First-principles data

AgCNS (C2/c), +6.75% shear strain between [100] and [010] by HSE06 hybrid DFT -> calculated E_g 3.54 eV; vs experimental value: AgCNS (C2/c): band gap = 3.4 eV (powder, nanostructure, diffuse reflectance)
Fe3 Mn3 Pt2 (R-3m, #166) by PBEsol+DMFT (remark: not the ground state) -> largest screened d-shell local moment in the paramagnetic phase 3.668 Bohr magnetons, maximum equal-time d-shell moment 3.807 Bohr magnetons
Ag1 Ru1 Sr2 Zn6 (C2/m, #12) by PET-MAD-S 1.6 (machine-learned potential) -> formation energy -0.16 eV/atom
NiSe2 (nickel diselenide) (C2/m, #12), (001)-plane biaxial strain: +3.6%, cell clamped out of plane by r2SCAN meta-GGA -> mean distance to the closest neighbouring atom 2.446 Å, smallest first-neighbour distance of nickel 2.428 Å, first-shell Ni bond distance (max.) 2.594 Å
S2 Se4 Sn2 Ta1 (C2/m, #12) by r²SCAN+rVV10 -> formation energy -0.61 eV/atom
Br1 I2 Ti1 (Ama2, #40), +3% [010] uniaxial strain by rVV10 (remark: doubtful: the k-mesh, or the interpolation on it, may be too coarse) -> net spin moment 0.04 Bohr magnetons per atom
CoNi5In2 (I4/mmm) by r2SCAN meta-GGA -> S-wave velocity of the polycrystalline material 2.189 km/s, Debye temperature Θ_D from the average sound velocity 313.8 K
Ir1 Mn1 O4 (P2/m, #10), (100) plane strained biaxially by +2% by r²SCAN+rVV10 (remark: doubtful) -> first-shell Mn bond distance (max.) 1.960 Å, strain component in the direction normal to (100) -2.545 %
Co1 Fe3 (R-3m, #166) by DFT (PBEsol) -> net spin moment 2.25 Bohr magnetons per atom; vs experimental value: Fe0.75Co0.25 (alloy, Im-3m): saturation moment per atom = 2.45 μB (magnetization)
Be1 Se2 Te4 Zn5 (P3m1, #156) by PET-MAD-S 1.6 (machine-learned potential) -> elastic constant C44 23.72 GPa, Poisson's ratio from the Hill-averaged bulk and shear moduli 0.274, v_L (polycrystal) 4.047 km/s, S-wave velocity of the polycrystalline material 2.256 km/s, Debye temperature Θ_D from the average sound velocity 253.7 K
Mn1 O6 Pd1 Pt1 (P-31c, #163) by r²SCAN+rVV10 -> net spin moment 0.33 Bohr magnetons per atom
Ag1 Bi1 Se4 Si1 (C2, #5), C2-ordered by DD-r²SCANH (remark: doubtful: the cells may differ in a second way, such as a distortion that only some of them made, so their differences needn't come from the stated change) -> calculated E_g 1.77 eV
perfluoronaphthalene (C10F8), pressurized to 1 GPa by DSH -> calculated E_g 5.79 eV
Hf2 O8 Ti1 V1 (Pmm2, #25), +1.6% [010] uniaxial strain by r2SCAN meta-GGA -> DOS near E_F (about ±0.4 eV) 0.130 states/eV per atom, spin polarization near E_F 99.30 %, largest local spin magnetic moment μ_spin 1.033 Bohr magnetons, E(ε) − E(0) 2.677 meV atom⁻¹, σ (uniaxial, tension positive) 4.433 GPa
Zn2GeO4 (zinc orthogermanate) (R-3, #148), -1% [0001] uniaxial strain by r2SCAN meta-GGA -> volume per atom 13.2 Å³ per atom; vs experimental value: unstrained Zn2GeO4 (R-3): volume = 13.41 Å³/atom (diffraction)
Au1 Ir1 Ni6 (P4/mmm, #123), at the lattice parameters of IrNi6Cu by HSE12 -> net spin moment 0.83 Bohr magnetons per atom
alpha-manganous sulfate, (001) plane strained biaxially by -1.2% by DFT (PBEsol) -> frequency of the lowest Γ-point optical mode (negative values denote imaginary frequencies) 80.47 cm-1
TlScF6 (R-3) by r2SCAN meta-GGA -> G_Hill 18.50 GPa, Hill Young's modulus E_H 41.27 GPa, elastic constant C11 34.70 GPa, elastic constant C12 -6.02 GPa, elastic constant C13 20.77 GPa
Cr3Co (Pm-3n), on the lattice of Cr3Pd by MS-PBEl -> net spin moment 0.65 Bohr magnetons per atom
Sb1 Sc4 Te3 (Fmmm, #69) by r2SCAN meta-GGA -> DOS near E_F (about ±0.4 eV) 0.638 states/eV per atom
Ca2 Hf1 O6 Ta1 (R3, #146) by MACE-MPA-0 (machine-learned potential) -> volume per atom 13.0 Å³ per atom
RbKMnF6 (F-43m), spins parallel by HSE06 hybrid DFT -> largest local spin magnetic moment μ_spin 2.889 Bohr magnetons
CuO (copper monoxide) (Cmce, #64), uniaxially strained by +1% along [100], zero transverse strain by DFT-LDA -> calculated E_g 0.00 eV
Al1 As2 Ga1 Pt10 (I4/mmm, #139) by r2SCAN meta-GGA -> DOS near E_F (about ±0.4 eV) 0.207 states/eV per atom